DFT results

Task: estimate the LDA result for YO2 (C2/m).
Answer: calculated energy band gap 3.7 eV

Q: What does HSE06 give for Cu₃O (P3̄1m) (at a pressure of 3 GPa)?
A: The V/N is 11 A^3/atom.

Q: What does HSE06 give for BaAg2PtAu (I4mm) (on the lattice of BaMg2PtAu)?
A: The average DOS within approximately ±0.2 eV of the Fermi level is 0.288 states/eV per atom.

Task: estimate the r2SCAN result for Rb₂CuBi (Cmcm).
Answer: V/N 38 A^3/atom

Q: What does PET-MAD-S 1.6+D3(BJ) (machine-learned potential) give for SiO₂ (I4̄2d) (under uniaxial strain of +1% in the [110] direction)?
A: The V/N is 15 A^3/atom.
When unstrained SiO2 (P3121) is measured, the volume is 12.58 Å³/atom (diffraction).

Q: What does LDA give for Hf₃Ru₂Ir (P4/mmm) (remark: doubtful: it includes the strain energy of another functional's geometry)?
A: The E_form is -0.8 eV/atom.

Q: What does r2SCAN+D3(BJ) give for HfTi₂S₆ (P3̄1m) (-0.5% isotropic strain within the (0001) plane)?
A: The lowest zone-center optical phonon frequency (negative if imaginary) is 72.57 1/cm.

Q: What does PBEsol give for Al₅GaSn (P4/mmm) (at the lattice parameters of Mg₅GaSn)?
A: The average DOS within approximately ±0.2 eV of the Fermi level is 0.462 states/eV per atom.

Task: estimate the HSE06 result for Zn₃SnSeTe₃ (P4/mmm) (remark: without LO-TO splitting).
Answer: highest optical phonon frequency at Γ 168 1/cm

Task: estimate the rev-vdW-DF2 result for InGaSe₂ (Cm).
Answer: V/N 25 A^3/atom

Q: What does MACE-MPA-0 (machine-learned potential) give for Ba2SbBr (P4/mmm) (on the lattice of Sr2SbBr)?
A: The lowest zone-center optical phonon frequency (negative if imaginary) is 28.94 1/cm.

Task: estimate the PBEsol result for Sn₅SSe₃Te (R3m) (at the lattice parameters of Ge₅SSe₃Te).
Answer: lowest zone-center optical phonon frequency (negative if imaginary) 57.54 1/cm

Task: estimate the r2SCAN result for SrMgSb (I4/mmm).
Answer: E_form -0.9 eV/atom

Task: estimate the r2SCAN result for ScRh₃B₂ (P6/mmm) (remark: without LO-TO splitting).
Answer: highest optical phonon frequency at Γ 637 1/cm

Task: estimate the PBEsol result for TiSiC₂ (P3m1) (remark: doubtful).
Answer: total (electronic + ionic) dielectric constant 23

Q: What does r2SCAN give for ZnGa₂SnN₄ (I4̄2m)?
A: The CBM effective mass is 0.12 mₑ.

Task: estimate the PBEsol result for Cs₂TaOBr₄Cl (I4mm) (remark: doubtful).
Answer: orientationally averaged effective hole mass (harmonic average) 1.008 mₑ

Q: What does PET-OMAD-S (machine-learned potential) give for CuAgHgGeSe3Te (P1)?
A: The V/N is 25 A^3/atom.

Task: estimate the r2SCAN result for Ti₂Rh₆B (Fm3̄m).
Answer: V/N 13 A^3/atom

Task: estimate the evGW0@PBEsol result for Na₂InSbIBr₅ (P1).
Answer: calculated energy band gap 3.0 eV

Task: estimate the r2SCAN result for MnTe (Cmc2₁) (-1.2% isotropic strain within the (100) plane).
Answer: maximum zone-centre vibrational frequency of the computational cell 193.3 1/cm, maximum site-projected spin moment 4.464 Bohr magnetons, strain energy 1.579 meV atom⁻¹ and average in-plane stress (tensile positive) -0.661 GPa
In the lab, unstrained MnTe (NiAs type, P63/mmc) shows an ordered moment of 5 μB (for Mn).

Task: estimate the HISS result for Pd5Ag3 (Cmmm) (+1.6% uniaxial strain along [010], other dimensions held).
Answer: average DOS within approximately ±0.2 eV of the Fermi level 0.383 states/eV per atom, strain energy 2.042 meV atom⁻¹ and uniaxial stress (+ tensile, − compressive) 2.654 GPa

Task: estimate the r2SCAN result for Ba₃BrCl₅ (Amm2).
Answer: V/N 31 A^3/atom

Task: estimate the PET-OMat-S (machine-learned potential) result for MgCoSb (F4̄3m).
Answer: G_Hill 42.12 GPa, Young's modulus (Voigt–Reuss–Hill average) 108.8 GPa, single-crystal elastic constant C11 144.5 GPa, single-crystal elastic constant C12 58.18 GPa, single-crystal elastic constant C44 41.46 GPa and Poisson's ratio νH in the Hill approximation 0.291

Task: estimate the SevenNet-0 (machine-learned potential) result for Ga3AlAs2Sb2 (P3m1) (remark: without LO-TO splitting).
Answer: highest optical phonon frequency at Γ 296 1/cm

Q: What does BLYP give for Co₂NbSi₂ (I4/mmm) (+1.6% isotropic strain within the (100) plane)?
A: The average DOS within approximately ±0.2 eV of the Fermi level is 0.511 states/eV per atom.

Q: What does r2SCAN give for Pt₃Au₆Zn₂Hg (Cmm2)?
A: The average DOS within approximately ±0.4 eV of the Fermi level is 0.291 states/eV per atom, the maximum zone-centre vibrational frequency of the computational cell is 178.1 1/cm and the alloy formation enthalpy from the P4mm parent compounds PtAu₂Zn and PtAu₂Hg is 19.51 meV atom⁻¹.

Task: estimate the MACE-MPA-0 (machine-learned potential) result for K₃AgO₂ (Ibam).
Answer: lowest zone-center optical phonon frequency (negative if imaginary) 38.23 1/cm

Task: estimate the PBEsol result for HfPdCuIn (F-43m) (+1.5% biaxial strain in the (110) plane) (remark: without LO-TO splitting).
Answer: highest optical phonon frequency at Γ 166 1/cm

Q: What does LAK give for MgLu3O (Pm-3m)?
A: The E_form is -1.2 eV/atom.

Q: What does LDA give for BaAs₂Bi (C2/m)?
A: The V/N is 29 A^3/atom.

Task: estimate the PET-OMAD-S (machine-learned potential) result for BaAgGe₃ (Fmm2).
Answer: V/N 22 A^3/atom